GGA-PBEsol run on CoNi2Si2Ti in P21/m, monoclinic finished: Debye temperature ΘD from the average sound velocity = 526.5 K
GGA-PBEsol run on HgSb2SeSCl2 in Cm finished: Debye temperature ΘD from the average sound velocity = 137.5 K
PET-OMAD-S (machine-learned potential) run on Ag2Se2SiTe2Zn in Fmm2, orthorhombic finished: Debye temperature ΘD from the average sound velocity = 187.9 K
r²SCAN run on CuGa2LiSe4 in I-42m, tetragonal finished: Debye temperature ΘD from the average sound velocity = 270.6 K
r²SCAN run on NiSi in Pmmn, orthorhombic finished: Debye temperature ΘD from the average sound velocity = 536.4 K [experiment: NiSi (Pnma): Debye temperature 497 K (single crystal, calorimetric, T^3 term of the low-temperature specific heat)]
GGA-PBEsol run on La3Ag4Sn2Ge2 in C2/m (remark: doubtful: it relaxed to a cell whose proportions differ from the given one's by over 8%) finished: Debye temperature ΘD from the average sound velocity = 284.3 K
GGA-PBEsol run on MgSc2Se in R-3m, rhombohedral finished: Debye temperature ΘD from the average sound velocity = 343.2 K
GGA-PBEsol run on Mn3NiTa2 in P63/mmc, hexagonal finished: Debye temperature ΘD from the average sound velocity = 437.1 K